[PBE0] chalcopyrite ZnSnAs2 (I-42d): calculated bandgap energy = 1.29 eV; vs experiment: band gap 0.7 eV (polycrystal, thermal gap from Arrhenius slope of high-temperature conductivity)
[SG4] CuAgHgSnSe₄ (No. 82): V/N = 25.7 A^3/atom
[HSE] ordered Mg₀.₂Cd₀.₈O (No. 82) (remark: doubtful: it includes the strain energy of another functional's geometry): ΔH_f = -1.36 eV per atom
[HSE] Ga3Al2As4Sb (Cm): calculated bandgap energy = 1.52 eV
[GGA-PBEsol] RuAl₂ (No. 70): bulk elastic modulus = 180 GPa
[HSE] MgHg₄STe₄ (No. 119), +1.5% biaxial (001) strain at constant perpendicular cell length: calculated bandgap energy = 0.45 eV
[SevenNet-l3i5 (machine-learned potential)] Sr₃La₂O₅Te (No. 123) (remark: doubtful: it relaxed to a cell whose proportions differ from the given one's by over 8%): C44 = 12.30 GPa, Poisson's ratio (Voigt–Reuss–Hill average) = 0.388, longitudinal sound velocity v_l (polycrystalline) = 3.905 km s⁻¹, polycrystalline transverse sound velocity = 1.668 km s⁻¹, Debye temperature from elastic constants = 198.2 K
[HSE] Ga₇P₄N₃ (No. 160) (remark: doubtful: it includes the strain energy of another functional's geometry): ΔH_f = -0.24 eV per atom
[HSE] Ga₂AlN₃ (No. 44), -1% biaxial strain parallel to (001): calculated bandgap energy = 3.82 eV; vs experiment: Ga2AlN3 (alloy, P63mc): band gap 4.09 eV (film, photoluminescence peak)
[PET-OMat-S (machine-learned potential)] La₂AsTe (No. 166), +0.5% biaxial strain parallel to (112̄0): V/N = 32.0 A^3/atom
[r²SCAN] KRbHgTe (No. 216): direction-averaged hole mass m_h (harmonic mean) = 0.663 m_0, median optical transition energy = 3.427 eV
[SevenNet-0 (machine-learned potential)] D1a MoNi₄, +1.5% biaxial strain parallel to (001) (remark: without LO-TO splitting): maximum zone-center phonon frequency (no LO-TO splitting) = 242 1/cm
[GGA-PBEsol] ordered HgS₀.₂₅Te₀.₇₅ (No. 160): ΔH_f = -0.13 eV per atom
[r²SCAN+D3(BJ)] 4H-SnS₂: V/N = 23.0 A^3/atom
[r²SCAN] Ti₂Au₃ (No. 129): ΔH_f = -0.48 eV per atom
[GGA-PBEsol] Ta2Nb2W4B3C (Cm): bulk elastic modulus = 263 GPa
[PET-OMat-S+D3(BJ) (machine-learned potential)] Ca₂PtSe (No. 166): frequency of the lowest Γ-point optical mode (negative values denote imaginary frequencies) = 91.64 1/cm, lattice thermal conductivity at room temperature, averaged over x, y and z = 2.417 W/m·K, κ_lat ⊥ c at room temperature = 2.217 W/m·K, lattice thermal conductivity in the c direction at room temperature = 2.816 W/m·K, average κ_L at room temperature (isotopically pure) = 2.438 W/m·K
[LDA] 3R-Lu₂CCl₂: calculated minimum direct energy gap = 0.793 eV
[vdW-DF2] Mg4GeSe5 (I4/m): direction-averaged hole mass m_h (harmonic mean) = 0.289 m_0
[MS-PBEl] ZnZr₃ (No. 59) (remark: doubtful: it includes the strain energy of another functional's geometry): ΔH_f = -0.10 eV per atom
[rVV10] ZrSn₂S₅Se (No. 156), +1.6% biaxial strain parallel to (0001): V/N = 24.4 A^3/atom
[WC] ordered Ta₀.₅Nb₀.₅Ni (No. 123), at the lattice parameters of TaNbRu₂: DOS within ~0.2 eV of E_F = 1.483 states/eV per atom, avg. Fermi velocity v_F = 2.642 10⁵ m/s
[GGA-PBEsol] MgPtSi (No. 216): calculated bandgap energy = 0.00 eV; vs experiment: MgPtSi (phase not stated): band gap 0 eV (a metal, no gap)
[rev-vdW-DF2] SiSb2S4 (R-3m): V/N = 22.4 A^3/atom